Simulation summary

La3Au3Sb4 in I-43d, compare: mixture / RPBE against the same mixture / RPBE reaction energy for formation from the competing phases: -56 meV atom⁻¹
NdMg3 in R-3m / PBE / mean atomic volume: 26.6 Å³/atom; vs lab value: NdMg3 (Fm-3m): volume 25.23 Å³/atom (diffraction)
Tl4CdCl6 in Im-3m / HSEsol / formation energy per atom: -1.05 eV/atom
SiHS in R3 / r²SCAN / volumetric mass density: 1.53 g/cc / energy relative to competing phases: 43 meV atom⁻¹ / cohesive energy (E_coh): 3.67 eV/atom
AlB2-type chromium diboride / r²SCAN / magnetic moment: 0.00 μ_B/atom
inverse spinel magnesium gallium oxide in Imma / r²SCAN / formation energy per atom: -2.39 eV/atom
α-tin(II) oxide in P4/nmm / PBE / volumetric mass density: 5.89 g/cc; vs lab value: density 6.446 g/cm³ (tetragonal)
Cs3LuBr6 in P21/c / PBE / formation energy per atom: -1.87 eV/atom
Ca2CdSb2 in Cmc21 / r²SCAN+rVV10 / volumetric mass density: 4.94 g/cc / energy relative to competing phases: -52 meV atom⁻¹ / cohesive energy (E_coh): 3.23 eV/atom
oxovanadium(V) phosphate (VO(PO4)) in P4/n / r²SCAN / formation energy per atom: -2.43 eV/atom; vs lab value: VO(PO4) (phase not stated): formation enthalpy -1658.5 kJ/mol (298 K)
Ra2CuAlS4 in Fddd / HSE06 / calculated minimum direct band gap: 3.28 eV / volumetric mass density: 5.35 g/cc / energy relative to competing phases: 27 meV atom⁻¹
Ge2Sb2TeI5 in P3m1 / HSE06 / calculated minimum direct band gap: 0.51 eV